Calculated properties

Within r²SCAN, anatase-type zirconium(IV) oxide (I4_1/amd) (+2% (001) biaxial strain) is found to have a calculated smallest direct gap of 4.501 eV. Measurements on unstrained ZrO2 (monoclinic, P21/c) find a smallest direct gap of 5.3 eV (electron energy loss spectroscopy).

TaNb2VO10 (P-4) (-2.4% biaxial strain in the (001) plane) was studied in GGA-PBE, where its calculated smallest direct gap equals 2.337 eV.

Within PBE+D3(BJ), CdI2-type hafnium(IV) selenide (uniaxially strained by -0.8% along [11-20]) is found to have a calculated smallest direct gap of 1.260 eV. As measured, unstrained HfSe2 (1T, P-3m1) has a smallest direct gap of 2.02 eV (reflectivity).

InScAlN3 (P3m1) was studied in HSE06, where its calculated smallest direct gap equals 3.530 eV.